Simulation summary

With HSE12, we obtain for Al3NPAs (space group P3m1) (-0.5% biaxial strain in the (11-20) plane) a theoretical E$_{gap}$ of 0.48 eV.
Calculations on L12 NbRu$_{3}$ (space group Pm$\bar{3}$m) (-1.6% biaxial strain in the (111) plane) with hybrid DFT (HSE06) yield a theoretical E$_{gap}$ of 0.00 eV. Measurements on unstrained NbRu3 (phase not stated) find a band gap of 0 eV (a metal, no gap).
With DFT (LDA), we obtain for GaSbO$_{4}$ (space group P2$_{1}$/c) (remark: doubtful: it includes the strain energy of another functional's geometry) a ΔH$_{f}$ of -1.97 eV per atom.
With hybrid DFT (HSE06), we obtain for In$_{2}$Sn$_{2}$IBr$_{5}$ (space group Cm) a crystallographic density D$_{x}$ of 4.194 g cm⁻³, a nearest-neighbor distance averaged over all atoms of 2.956 Å, an a of 14.59 Å, a b-axis lattice constant of 4.445 Å, a cell parameter along the c axis of 12.84 Å and a lattice parameter β (conventional cell) of 109.2 deg.
With DFT-PBEsol, we obtain for Fr$_{2}$TlInI$_{6}$ (space group Fm$\bar{3}$m) an orientationally averaged effective hole mass (harmonic average) of 0.438 m0, an isotropic shear modulus μ (Hill approximation) of 5.29 GPa, a Hill Young's modulus E$_{H}$ of 14.24 GPa, a C$_{11}$ of 32.35 GPa and a C$_{12}$ of 7.01 GPa.
Calculations on Ca$_{3}$AgIn$_{2}$ (space group P4/mmm) with DFT-PBEsol yield a ΔH$_{f}$ of -0.43 eV per atom.
With WC, we obtain for HfTaNbCu (space group F$\bar{4}$3m) (on the lattice of HfTaNbIr) a density of states within about 0.2 eV of the Fermi energy of 0.825 states/eV per atom and an average electron speed at the Fermi level of 3.602 10⁵ m/s.
Calculations on Sc$_{2}$CaSnO$_{6}$ (space group R3) with DFT (r2SCAN) yield a theoretical minimum direct band gap of 4.419 eV.
With DFT-PBEsol, we obtain for KNa$_{2}$P (space group R3m) a C$_{44}$ of 4.84 GPa, a Poisson's ratio (Hill) of 0.246, a longitudinal sound velocity v$_{l}$ (polycrystalline) of 4.147 km/s, a transverse elastic wave velocity in the polycrystal of 2.408 km/s and a Debye temperature derived from elastic moduli of 257.3 K.
With PET-MAD-S 1.6 (machine-learned potential), we obtain for Ca$_{3}$Cd$_{2}$Al (space group P4/mmm) a C$_{44}$ of 34.49 GPa, a Poisson's ratio (Hill) of 0.249, a longitudinal sound velocity v$_{l}$ (polycrystalline) of 4.090 km/s, a transverse elastic wave velocity in the polycrystal of 2.365 km/s and a Debye temperature derived from elastic moduli of 260.4 K.
Calculations on L12 Ni$_{3}$Si with DFT (r2SCAN) (remark: doubtful) yield an electron-phonon resistivity at 300 K of 35.9 μΩ·cm. When it is measured, the resistivity is 90 μΩ cm (295 K, upper end of the range 80–90 quoted in a review's table).
With DFT-PBEsol, we obtain for Zn$_{2}$SiO$_{4}$-III (+4.5% shear strain between [001] and [010]) (remark: without LO-TO splitting) a top zone-centre optical mode of 998 1/cm.
Calculations on NbFeP (space group F-43m) with PET-OMat-S+D3(BJ) (machine-learned potential) yield a lowest optical phonon frequency at Γ (imaginary shown as negative) of 302.9 1/cm, a lattice thermal conductivity (κ$_{xx}$ + κ$_{yy}$ + κ$_{zz}$)/3 at 300 K of 35.07 W/mK and a direction-averaged lattice contribution to the thermal conductivity at 300 K with every element isotopically pure of 35.47 W/mK.
With DFT-PBEsol, we obtain for AlBAs$_{2}$ (space group R3m) (remark: without LO-TO splitting) a top zone-centre optical mode of 633 1/cm.
With HSEsol, we obtain for CrAs2 (space group C2/m) a theoretical E$_{gap}$ of 0.00 eV.
Calculations on ThNF (space group R$\bar{3}$m) (+2.25% biaxial strain in the (0001) plane) with DFT (r2SCAN) yield a volume per atom of 16.1 Å^3/atom.
With rev-vdW-DF2, we obtain for Sr3ZnGa3Si2 (space group P-62m) a theoretical E$_{gap}$ of 0.00 eV.
With DFT (LDA), we obtain for damiaoite (PtIn$_{2}$) (+2.4% biaxial strain in the (111) plane) a lowest optical phonon frequency at Γ (imaginary shown as negative) of 137.4 1/cm.
With evGW0@r²SCAN, we obtain for Ga$_{2}$PAs (space group P2$_{1}$/m) a theoretical E$_{gap}$ of 0.96 eV. Measurements on Ga2PAs (alloy, F-43m) find a band gap of 2.0 eV (300 K).
Calculations on MgRuO$_{4}$ (space group Pnc2) (+1.6% biaxial strain in the (001) plane, other dimensions held) with DFT (r2SCAN) yield a density of states within about 0.4 eV of the Fermi energy of 0.644 states/eV per atom, an E(ε) − E(0) of 5.617 meV atom⁻¹ and an average in-plane stress (tensile positive) of 5.153 GPa.
Calculations on GeTe$_{2}$ (space group P4$_{2}$/mnm) with WC+SOC yield a density of states within about 0.2 eV of the Fermi energy of 0.872 states/eV per atom.
Calculations on Ti$_{4}$GeC$_{2}$Sb (space group P$\bar{6}$m2) with DFT-PBEsol yield a density of states within about 0.2 eV of the Fermi energy of 0.537 states/eV per atom.
With r²SCAN+rVV10, we obtain for NbIrCo$_{2}$ (space group P4/mmm) (-0.8% biaxial strain in the (110) plane) a density of states within about 0.2 eV of the Fermi energy of 0.676 states/eV per atom, an average electron speed at the Fermi level of 3.469 10⁵ m/s, an E(ε) − E(0) of 3.051 meV atom⁻¹ and an average in-plane stress (tensile positive) of -4.702 GPa.
Calculations on ringwoodite (Mg$_{2}$SiO$_{4}$) (+2% biaxial strain in the (110) plane) with DFT-PBEsol (remark: without LO-TO splitting) yield a top zone-centre optical mode of 788 1/cm. Experiment gives unstrained Mg2SiO4 (spinel, Fd-3m) a highest zone-centre phonon of 837 cm⁻¹ (powder, micro-Raman).
With PET-MAD-S 1.6 (machine-learned potential), we obtain for Al$_{3}$B$_{2}$As$_{5}$ (space group Imm2) a ΔH$_{f}$ of -0.24 eV per atom.
Calculations on YCuMg$_{5}$ (space group P4/mmm) with PET-OMat-S (machine-learned potential) yield a lowest optical phonon frequency at Γ (imaginary shown as negative) of 104.5 1/cm.
Calculations on SnHg3ZnS5 (space group R3m) with DFT (r2SCAN) yield a theoretical minimum direct band gap of 0.323 eV.
Calculations on Ti$_{3}$Sn (space group Pm$\bar{3}$m) with PBEsol+SOC yield a density of states within about 0.2 eV of the Fermi energy of 1.458 states/eV per atom and an average electron speed at the Fermi level of 1.866 10⁵ m/s.
Calculations on YAlO3 (space group P3m1) (-3% biaxial strain in the (0001) plane) with DD-r²SCANH yield a theoretical E$_{gap}$ of 6.01 eV.
Calculations on InAl$_{3}$Te$_{4}$ (space group P6$_{3}$mc) with TASK yield an orientationally averaged effective hole mass (harmonic average) of 0.426 m0.
With r²SCAN+D3(BJ), we obtain for HfZr$_{3}$Br$_{8}$ (space group R3m) an average electron effective mass of 0.61 m0.
Calculations on WVZrSnS$_{8}$ (space group P$\bar{1}$) with hybrid DFT (HSE06) yield a theoretical E$_{gap}$ of 0.00 eV.